{"compound": "orthorhombic ZrO2", "space_group": "Pbcn", "method": "HSE", "bulk modulus [GPa]": 167, "experiment": "ZrO2 (P21/c): bulk modulus = 159 GPa (powder, 298 K, synchrotron X-ray diffraction under hydrostatic pressure)"}